Simulation summary

Measurements on Co (Fm-3m) find a volume of 11.13 Å³/atom (291 K, diffraction). Within PET-OMat-S (machine-learned potential), bcc cobalt is found to have a volume per atom of 11.0 Å3/atom.
Within WC, RuCoNi2Si8 [P2/m, No. 10] (under 2.5 GPa pressure) is found to have a volume per atom of 13.3 Å3/atom.